Task: estimate the r2SCAN meta-GGA result for the Fe_Sn defect in Ir-Sn compound IrSn [#164] (sublattice concentration 1/18).
Answer: electronic density of states near the Fermi level (within about 0.4 eV) 0.438 states/eV per atom, spin polarization near the Fermi level -3.99 % and highest spin magnetic moment among all atomic sites 3.514 Bohr magnetons

Q: What does TM give for Au substituting for Ag (14-fold site) in Ag4Zn3 [P6/mmm] (6.25% Au) (remark: doubtful: the cells may differ in a second way, such as a distortion that only some of them made, so their differences needn't come from the stated change)?
A: The electronic density of states near the Fermi level (within about 0.4 eV) is 0.313 states/eV per atom.

Q: What does DFT (PBEsol) give for the Mn_Cd defect (site 2 of 4) in Mg₂Cd₄S₅Se [#8] (sublattice concentration 1/12)?
A: The total spin magnetic moment of the cell is 5 Bohr magnetons and the highest spin magnetic moment among all atomic sites is 4.163 Bohr magnetons.

Q: What does DFT (PBEsol) give for Mg7TiH16 [Fm-3m]?
A: The electronic density of states near the Fermi level (within about 0.4 eV) is 0.126 states/eV per atom and the highest spin magnetic moment among all atomic sites is 0.728 Bohr magnetons.

Q: What does r2SCAN meta-GGA give for Hg substituting for In in Ba2RuInO6 [Fm-3m] (1 in 4) (remark: not the ground state)?
A: The lattice constant a is 8.260 angstrom, the average distance from the dopant site to its 6 nearest neighbors is 2.244 angstrom and the ΔV_atom/V_atom is 1.630 %.

Q: What does r2SCAN+D3(BJ)-ATM give for a free-standing 2D crystal of ZrSSe [#31] (3-layer-thick film)?
A: The computed band gap is 1.00 eV.
When bulk ZrSSe (alloy, P-3m1) is measured, the band gap is 1.32 eV (optical absorption).

Q: What does optB86b-vdW give for BaMgIn2Ga2 [P-3m1] (remark: doubtful: it includes the strain energy of another functional's geometry)?
A: The ΔH_mix relative to BaMgGa₄ (P6/mmm) and BaMgIn₄ (P6/mmm) is 21.59 meV atom⁻¹.

Task: estimate the HSE06 hybrid DFT result for irarsite (IrAsS) [#198].
Answer: atomic volume 16.1 A^3/atom